barium yttrium oxide (Ba2Y2O5) in C2/m; LDA (remark: doubtful: it includes the strain energy of another functional's geometry); formation energy per atom -3.41 eV/atom
intermetallic Co4Cu3PtNi6 in P1; PBEsol; formation energy per atom 0.04 eV/atom
HfZr2S3Te3 in P1; HSE06+D3(BJ) (remark: doubtful: it includes the strain energy of another functional's geometry); formation energy per atom -1.40 eV/atom
intermetallic Ca4PdIn in C2/c; vdW-DF2 (remark: doubtful: it includes the strain energy of another functional's geometry); formation energy per atom -0.53 eV/atom
intermetallic Ru2Rh3Pt2 in C2/m; r2SCAN; formation energy per atom 0.00 eV/atom
antifluorite Li2S in Fm-3m; PBEsol+D3(BJ); formation energy per atom -1.46 eV/atom [lab value: formation enthalpy -1.525 eV/atom (298 K)]
intermetallic Ni6Cu5Al in Immm; PBEsol; formation energy per atom -0.11 eV/atom
intermetallic TiRh3 in P63/mmc; PBEsol; formation energy per atom -0.62 eV/atom
intermetallic Pt4Ni4Ga in I4/mmm; PET-OMat-S (machine-learned potential); formation energy per atom -0.23 eV/atom
barium strontium platinum silicide (BaSrPtSi) in R3m; SOGGA (remark: doubtful: it includes the strain energy of another functional's geometry); formation energy per atom -0.68 eV/atom
GaInSc4Y2C2 in I4/mmm; vdW-DF2; formation energy per atom -0.62 eV/atom
titanium tungsten silicide (TiWSi4) in C2/m; WC (remark: doubtful: it includes the strain energy of another functional's geometry); formation energy per atom -0.30 eV/atom
palladium bromide (PdBr3) in C2/m, isolated sheet, 1-layer; MACE-MPA-0 (machine-learned potential) (remark: doubtful: it includes the strain energy of another functional's geometry); formation energy per atom -0.40 eV/atom
Fe2Ca2Ge2N in C2/m; SevenNet-l3i5 (machine-learned potential); formation energy per atom -0.56 eV/atom
intermetallic Ag3In in Pmmn; r2SCAN; formation energy per atom -0.05 eV/atom
intermetallic La4RuCu2Au in Pmm2; SG4; formation energy per atom -0.27 eV/atom
strontium bismuth bromide (Sr4BiBr5) in C2/m; HSE06; formation energy per atom -2.05 eV/atom
intermetallic Co5NiCu in R3m; PBEsol; formation energy per atom 0.05 eV/atom
Cd6Sn2TeSSe6 in Amm2; PBEsol; formation energy per atom -0.44 eV/atom
BiSrSe2F in P4/nmm, isolated sheet, 1-layer; PET-MAD-S 1.6+D3(BJ) (machine-learned potential); formation energy per atom -1.94 eV/atom
Zn2HgS2Te in P3m1; r2SCAN; formation energy per atom -0.56 eV/atom
intermetallic Ru4Co5Ir3 in C2; r2SCAN (remark: doubtful: a missing or small moment may come from starting with too little spin, or none); formation energy per atom 0.18 eV/atom
MgScPd4Sn2 in R-3m; PBEsol; formation energy per atom -0.80 eV/atom
WMoSSe3 in P21/m; r²SCAN+D3(BJ); formation energy per atom -0.77 eV/atom